Calculated properties

Q: What does HSE06@PBE give for Li2LuBiS4 (C2/m, no. 12)?
A: The calculated min. direct gap is 3.122 eV.

Task: estimate the hybrid DFT (HSE06) result for the (11-20) surface of In4AlP3As2 (R3m) (8.4 Å film).
Answer: calculated min. direct gap 1.889 eV

Task: estimate the hybrid DFT (HSE06) result for 3R-WS2 (R3m).
Answer: calculated min. direct gap 2.421 eV
In the lab, it shows a smallest direct gap of 2.06 eV (3R, 77 K, A exciton transition energy, exciton binding not added).

Q: What does PBE0@PBE give for c-BN (110) (12.8 Å slab)?
A: The calculated min. direct gap is 5.279 eV.
Experimentally, BN (hexagonal (h-BN), P63/mmc) has a smallest direct gap of 6.4 eV (film, 300 K, photocurrent spectroscopy).

Task: estimate the rVV10 result for a 2D slab of GeBiSbTe4 (R3m, no. 160) (number of layers: 1).
Answer: calculated min. direct gap 0.599 eV
In the lab, bulk GeBiSbTe4 (trigonal, R-3m) shows a band gap of 0.2 eV.

Task: estimate the AM05 result for Sc3InN4 (100) (I4/mmm, no. 139) (6.8 Å slab).
Answer: calculated min. direct gap 1.238 eV

Q: What does PBE+D3(BJ) give for a sheet of BiSbSTe2 (R3m) (2 layers)?
A: The calculated min. direct gap is 0.467 eV.

Task: estimate the DFT (PBEsol) result for GeSi3 (11-20) (P3m1, no. 156) (7.7 Å slab, dangling bonds saturated with H).
Answer: calculated min. direct gap 1.988 eV